r2SCAN gives Hf$_4$WN$_4$ (I4/m) a volume per atom of 12 A^3/atom.
rev-vdW-DF2 predicts that Ge$_2$ZrF$_8$ (C2/m) (uniaxial strain ∥ [010]: +1%, transverse dimensions constant) has a hole conductivity effective mass (directional harmonic mean) of 1.532 m_0, an energy difference ΔE with respect to the unstrained lattice of 0.431 meV/atom and a uniaxial stress σ (positive in tension) of 1.104 GPa.
r2SCAN gives Y$_2$AuCd (Fm-3m) a D(E) averaged from about 0.2 eV below to about 0.2 eV above E$_F$ of 0.625 states/eV per atom and a mean Fermi velocity ⟨v$_F$⟩ of 4.932 10⁵ m/s.
evGW0@r2SCAN gives C$_4$HN$_5$ (P2$_1$/c) (uniaxial strain ∥ [100]: +1.5%, transverse dimensions constant) a calculated band-gap energy of 7.3 eV.
r2SCAN predicts that antimony trioxide (P6$_3$mc) (pressure: 8 GPa) has an average electron effective mass of 0.39 m_0.
r2SCAN predicts that NbIr2Cu3Al2 (P3m1) has a volume per atom of 15 A^3/atom.
MACE-MPA-0 (machine-learned potential) predicts that Ti$_3$Nb$_3$CN$_5$ (P3m1) has a G$_{VRH}$ of 132.8 GPa, a Hill-averaged Young's modulus of 345.4 GPa, an elastic constant C$_{11}$ of 458.2 GPa, an elastic constant C$_{12}$ of 187.3 GPa, an elastic constant C$_{13}$ of 223.0 GPa and an elastic constant C$_{33}$ of 415.4 GPa.
PBEsol gives V$_2$Mn$_3$Au (P6$_3$/mmc) (in the unit cell of Nb$_2$Mn$_3$Au) an elastic constant C$_{33}$ of 261.1 GPa, an elastic constant C$_{44}$ of 60.09 GPa, an isotropic Poisson ratio (VRH) of 0.311, a longitudinal wave velocity of the polycrystalline aggregate of 5.125 km s⁻¹, a polycrystalline shear wave velocity of 2.684 km s⁻¹ and a θ$_D$ from the mean sound velocity of 372.9 K.
GFN1-xTB (tight binding) predicts that SnSi$_7$C$_2$ (Imm2) (remark: doubtful: it relaxed to a cell whose proportions differ from the given one's by over 8%) has a D(E) averaged from about 0.2 eV below to about 0.2 eV above E$_F$ of 0.298 states/eV per atom.
PET-OMAD-S (machine-learned potential) gives MgHgSn$_2$Sb$_4$ (I-4) a volume per atom of 34 A^3/atom.
HSE06 predicts that CsTmS$_2$ (P6$_3$/mmc) has a volume per atom of 28 A^3/atom.
In the lab, C4H8N2O4 (C2/m) at ambient pressure shows a volume of 9.35 Å³/atom (diffraction). LDA predicts that C4H8N2O4 (C2/m) (at 2 GPa) has a volume per atom of 8 A^3/atom.
r2SCAN gives Ca$_2$Fe$_2$N$_3$ (C2/m) (-2.4% [010] uniaxial strain) a maximum distance from N to its first-shell neighbors of 1.927 Å and a mean ε$_{trans}$ of 0.697 %.
optB88-vdW predicts that Sb$_2$SSe$_2$ (R3m) (remark: doubtful: it includes the strain energy of another functional's geometry) has a formation enthalpy of -0.3 eV per atom.
PBEsol predicts that IrNiCuAl (Pmmm) has a D(E) averaged from about 0.2 eV below to about 0.2 eV above E$_F$ of 0.807 states/eV per atom and a mean Fermi velocity ⟨v$_F$⟩ of 3.069 10⁵ m/s.
PBEsol+DMFT predicts that HfZrTiN$_2$ (Cm) has a calculated band-gap energy of 0.0 eV.